Calculated properties

formula  symmetry  case  method  remark  result  expt.
2H-WS2  -  +6.75% shear strain between [0001] and [1-100]  rVV10  -  min. optical phonon freq. at Γ (imag. as negative) 16.19 1/cm  -
Zr2STe2Se  Cm, #8  -  TASK  -  calculated bandgap energy 0.29 eV  -
SiGeCl4  Pmn21  +3% biaxial strain in the (100) plane, other dimensions held  LDA  -  min. optical phonon freq. at Γ (imag. as negative) 14.23 1/cm  -
Sr2AgSi  Amm2, #38  -  MACE-MPA-0 (machine-learned potential)  doubtful: it relaxed to a cell whose proportions differ from the given one's by over 8%  ΔEf -0.32 eV per atom  -
NbTiSi4  Amm2, #38  -  PBEsol  -  min. optical phonon freq. at Γ (imag. as negative) 152.1 1/cm; electron-phonon coupling constant λ 0.447; 300 K electron mean free path 5.340 nm  -
La2SbTe  P4/mmm, #123  -  PBEsol  -  electron-phonon resistivity at 300 K 22.3 μΩ·cm  -
SrHg3Ga  I4mm, #107  -1.5% uniaxial strain along [100]  r2SCAN+SOC  -  calculated bandgap energy 0.00 eV  -
FrRuF6  R-3  -  HSE06  doubtful: two programs disagree under PBEsol  largest atomic spin magnetic moment 1.899 μB  -
YAlN2  P3m1, #156  -  GW (G0W0@PBE)  -  calculated smallest valence-to-conduction band gap at the same k-point 3.400 eV  -
3C-SiC  -  -  GFN1-xTB (tight binding)  -  mean atomic volume 11.3 Å³/atom  volume 10.35 Å³/atom (diffraction)
Ta4Rh4Ga2BiSb  I-4, #82  -  PBEsol  doubtful  total (electronic + ionic) dielectric constant 29.0  -
Ga4NP2Bi  Pmm2, #25  -  PET-OMAD-S (machine-learned potential)  -  ΔEf -0.11 eV per atom  -
gamma-InSe  R3m  +3% uniaxial strain along [1-100]  rev-vdW-DF2  -  mean atomic volume 30.3 Å³/atom  -
Cd2In3GaO8  R-3m, #166  -  r2SCAN  -  ΔEf -1.72 eV per atom  -
CdAl3N  Pm-3m  -  HSE06  doubtful  DOS near EF (about ±0.2 eV) 0.450 states/eV per atom  -
NaLi2As  R3m  -  PBEsol  -  electron effective mass m* 0.10 mₑ  -